{"compound": "La2MnAlO6", "space_group": "P4/mmm", "method": "DFT (PBE)", "atomic volume [Å3/atom]": 11.5}
{"compound": "zincblende ZnS", "space_group": "F-43m", "system": "-2% uniaxial strain along [111]", "method": "GW (G0W0 from PBE)", "theoretical band gap [eV]": 3.28, "measured": "unstrained ZnS (sphalerite, F-43m): band gap 3.6 eV"}
{"compound": "Y2Ni12As7", "space_group": "P-6", "method": "DFT (PBE)", "density of states within about 0.4 eV of the Fermi energy [states/eV per atom]": 0.598}
{"compound": "Sc2InAlO6", "space_group": "R3", "method": "DFT-LDA", "length of lattice vector a [Å]": 5.174, "c-axis length [Å]": 13.87, "density [g cm⁻³]": 5.079, "average distance from each atom to its closest neighbor [Å]": 1.960}
{"compound": "RbAlSiO4", "space_group": "P63", "system": "on the lattice of KAlSiO4", "method": "DFT (PBEsol)", "theoretical smallest valence-to-conduction band gap at the same k-point [eV]": 4.833}
{"compound": "Cu2MnAlO5", "space_group": "P63/mmc", "method": "PBE+U", "net spin moment [μB per atom]": 0.22}
{"compound": "monoclinic ZrO2", "space_group": "P21/c", "method": "DFT-LDA", "remark": "doubtful: it includes the strain energy of another functional's geometry", "enthalpy of formation [eV/atom]": -3.83, "measured": "formation enthalpy -263.04 kcal/mol (α, monoclinic, single crystal, 298.15 K)"}
{"compound": "HfSSe", "space_group": "P3m1", "method": "PBE+D3(BJ)", "atomic volume [Å3/atom]": 23.0}
{"compound": "Ni", "space_group": "Fm-3m", "method": "DFT (PBEsol)", "elastic constant C12 [GPa]": 184.3, "elastic constant C44 [GPa]": 148.7, "maximum local spin moment [μB]": 0.604, "Poisson's ratio from the Hill-averaged bulk and shear moduli": 0.296, "aggregate compressional wave velocity V_P [km/s]": 6.294, "v_t (polycrystal) [km/s]": 3.386, "measured": "C12 147 GPa (single crystal, bulk value, ultrasonic), C44 118 GPa (fcc, single crystal, 298 K), ordered moment 0.6 μB (for Ni, reduced to saturation at 0 K), Poisson's ratio 0.3 (fcc), longitudinal speed of sound 6040 m/s (298 K), transverse speed of sound 3 km/s (polycrystal, 295 K)"}
{"compound": "ZrPtSe4", "space_group": "P-3m1", "system": "+1.6% biaxial strain in the (0001) plane, other dimensions held", "method": "PBE+D3(BJ)", "theoretical band gap [eV]": 0.00}
{"compound": "TaMoIr3Co3", "space_group": "Pm", "method": "MACE-MPA-0 (machine-learned potential)", "lowest ω_opt(Γ) (< 0 if imaginary) [cm⁻¹]": 87.35}
{"compound": "h-BN", "space_group": "P63/mmc", "system": "+1.8% shear strain between [1-100] and [11-20]", "method": "GFN1-xTB (tight binding)", "total energy per atom referenced to zero strain [meV per atom]": 2.797, "shear stress σ_s [GPa]": 5.432}
{"compound": "HfPtSi2", "space_group": "Pmn21", "system": "-1.5% biaxial strain in the (100) plane", "method": "DFT (PBE)", "atomic volume [Å3/atom]": 15.5}
{"compound": "ScAgF4", "space_group": "R-3m", "method": "PW91", "theoretical smallest valence-to-conduction band gap at the same k-point [eV]": 2.593}
{"compound": "Zr3Hf", "space_group": "Pm-3m", "method": "PET-OMat-S (machine-learned potential)", "atomic volume [Å3/atom]": 23.0}
{"compound": "Pb2ZrTiO6", "space_group": "Imm2", "system": "+1.5% shear strain between [001] and [010]", "method": "DFT (PBE)", "conduction-band effective mass [m₀]": 0.96}
{"compound": "ZrW2TiSi4", "space_group": "Pmm2", "system": "at 16 GPa", "method": "r2SCAN meta-GGA", "density of states within about 0.2 eV of the Fermi energy [states/eV per atom]": 0.326}
{"compound": "ordered PbS0.5Se0.5", "system": "2D form, -1.5% biaxial strain in its plane", "method": "WC", "remark": "doubtful", "ionization energy [eV]": 4.21}
{"compound": "SnSi3", "space_group": "P3m1", "system": "+0.8% biaxial strain in the (0001) plane", "method": "DFT (PBE)", "atomic volume [Å3/atom]": 24.3}
{"compound": "cubic CaTiO3", "space_group": "Pm-3m", "method": "HSE06 hybrid DFT", "theoretical smallest valence-to-conduction band gap at the same k-point [eV]": 3.821, "measured": "CaTiO3 (orthorhombic perovskite, Pnma): smallest direct gap 3.5 eV (Gamma-Gamma, approximate)"}
{"compound": "cubic perovskite PbTiO3", "method": "WC", "theoretical smallest valence-to-conduction band gap at the same k-point [eV]": 1.561}
{"compound": "RuTi", "space_group": "Pm-3m", "system": "on the lattice of RuAl", "method": "r2SCAN meta-GGA", "theoretical band gap [eV]": 0.00, "measured": "unstrained RuTi (B2, Pm-3m): band gap 0 eV (a metal, no gap)"}
{"compound": "Al3AsSb2", "space_group": "Imm2", "system": "on the lattice of Ga3AsSb2", "method": "DFT (PBE)", "lowest ω_opt(Γ) (< 0 if imaginary) [cm⁻¹]": 66.05}
{"compound": "WPO4", "space_group": "I41/a", "method": "DFT (PBEsol)", "atomic volume [Å3/atom]": 9.4}
{"compound": "Ba3RhNbO7", "space_group": "I4mm", "system": "+1.2% biaxial strain in the (100) plane", "method": "MACE-MPA-0 (machine-learned potential)", "atomic volume [Å3/atom]": 15.8}
{"compound": "KScSn2O6", "space_group": "Amm2", "method": "DFT (PBEsol)", "conduction-band effective mass [m₀]": 0.23}
{"compound": "SiO2", "space_group": "P212121", "system": "-0.75% biaxial strain in the (100) plane", "method": "DFT (PBE)", "longest center-to-vertex distance in the O coordination polyhedron [Å]": 1.626, "strain perpendicular to the (100) plane [%]": -0.262}
{"compound": "ZrI4", "space_group": "P2/c", "system": "+2.4% uniaxial strain along [100]", "method": "HSE06 hybrid DFT", "theoretical band gap [eV]": 2.56}
{"compound": "alpha-WB", "space_group": "I41/amd", "system": "-2% uniaxial strain along [110]", "method": "SevenNet-0 (machine-learned potential)", "total energy per atom referenced to zero strain [meV per atom]": 1.251, "uniaxial stress (tension positive) [GPa]": -1.898}
{"compound": "CsCl-type CsI", "system": "at 4 GPa", "method": "GW (G0W0 from PBE)", "theoretical band gap [eV]": 5.51, "measured": "CsI (CsCl type, Pm-3m) at ambient pressure: band gap 6.1 eV (mostly low-temperature values)"}
{"compound": "Ni3Au4", "space_group": "Cm", "system": "spins alternating (010) planes", "method": "DFT (PBEsol)", "remark": "doubtful: a label or description may not fit the structure that was computed", "density [g cm⁻³]": 16.11, "average distance from each atom to its closest neighbor [Å]": 2.550}
{"compound": "YSc2In3N6", "space_group": "C2/m", "system": "+1.5% biaxial strain in the (010) plane, other dimensions held", "method": "DFT (PBE)", "conduction-band effective mass [m₀]": 0.20}